First-principles data

| crystal | symmetry | case | functional | remark | result | lab value |
|---|---|---|---|---|---|---|
| V₂NbMoO₈ | Cmmm | - | PET-OMat-S (machine-learned potential) | doubtful: it relaxed to a cell whose proportions differ from the given one's by over 8% | G_Hill 80.41 GPa; Young's modulus (Voigt–Reuss–Hill average) 211.9 GPa; Voigt-Reuss-Hill Poisson ratio ν_VRH 0.318; aggregate compressional wave velocity VP 7.676 km s⁻¹; S-wave velocity of the polycrystalline material 3.969 km s⁻¹; θD^el 588.6 K | - |
| InAlGa₂N₃P | Pm | -2% equibiaxial strain in (001) | DFT (LDA) | - | cell volume per atom 13.6 Å^3/atom | - |
| YGaN₂ | P4/mmm | - | MACE-MPA-0 (machine-learned potential) | - | C44 76.25 GPa; Voigt-Reuss-Hill Poisson ratio ν_VRH 0.267; aggregate compressional wave velocity VP 6.735 km s⁻¹; S-wave velocity of the polycrystalline material 3.798 km s⁻¹; θD^el 537.4 K | - |
| Mn₃NCl₃ | Pm-3m | - | DFT (PBEsol) | - | magnetic moment 1.99 Bohr magnetons per atom | - |
| ScCu₄In₃O₈ | C2/m | -0.8% equibiaxial strain in (001) | MACE-MPA-0 (machine-learned potential) | - | strain energy 1.101 meV atom⁻¹; mean in-plane normal stress in the tension-positive convention -1.574 GPa | - |
| HgCuC₂O₆ | R-3 | - | revPBE | - | magnetic moment 0.10 Bohr magnetons per atom | - |
| CoNi₃Ge₄ | Pm | -2% uniaxial strain parallel to [001] | DFT (LDA) | - | DOS within ~0.2 eV of EF 0.338 states/eV per atom | - |
| ordered GaP₀.₈₇₅As₀.₁₂₅ | F-43m | +1.5% equibiaxial strain in (111) | GFN1-xTB (tight binding) | - | strain energy 4.430 meV atom⁻¹; mean in-plane normal stress in the tension-positive convention 2.060 GPa | - |
| CdHgPBr | Pmm2 | at a pressure of 4 GPa | vdW-DF-cx | - | CBM effective mass 0.15 m0 | - |
| ZnIn2Te4 | - | sheet | DFT (PBEsol) | doubtful | vacuum work function 5.77 eV | - |
| ZnB₂ZrO₆ | R-3 | - | DFT (PBE) | - | ρ_calc 4.438 g/cc; average nearest-neighbor distance ⟨dNN⟩ 1.539 Å; unit-cell edge length a 4.813 Å; unit-cell parameter c 15.35 Å; ⟨dNN⟩ (Zn site, 6-fold coordination) 2.171 Å | - |
| ZrGe₃O₈ | C222 | -2% equibiaxial strain in (100) | PET-OMat-S (machine-learned potential) | - | strain energy 6.852 meV atom⁻¹; mean in-plane normal stress in the tension-positive convention -4.713 GPa | - |
| Ta₄VN₅ | P-6m2 | - | PET-OMat-S (machine-learned potential) | - | lowest zone-center optical phonon frequency (negative if imaginary) 74.42 1/cm | - |
| B2 RuAl | Pm-3m | +0.75% biaxial strain in the (111) plane | DFT (PBEsol) | - | unit-cell edge length a 2.986 Å; ρ_calc 7.986 g/cc; average nearest-neighbor distance ⟨dNN⟩ 2.565 Å; distance from aluminum to the closest atom in its first coordination shell 2.565 Å; distance from Al to its farthest first-shell neighbor 2.593 Å; perpendicular strain ε⊥ along the (111) normal -0.463 % | unstrained RuAl (Pm-3m): a = 2.992 Å (diffraction); unstrained RuAl (CsCl type (B2), Pm-3m): density 7.87 g/cm³ (theoretical density) |
| Sn3SiC4 | P-43m | +1.2% biaxial strain in the (001) plane | PET-OMat-S (machine-learned potential) | - | cell volume per atom 14.9 Å^3/atom | - |
| NbMoSe2Te2 | P-6m2 | - | PBE+D3(BJ) | - | unit-cell edge length a 3.398 Å; unit-cell parameter c 13.44 Å; ρ_calc 7.441 g/cc; average nearest-neighbor distance ⟨dNN⟩ 2.666 Å; distance from molybdenum to the closest atom in its first coordination shell 2.554 Å; distance from Mo to its farthest first-shell neighbor 2.554 Å | - |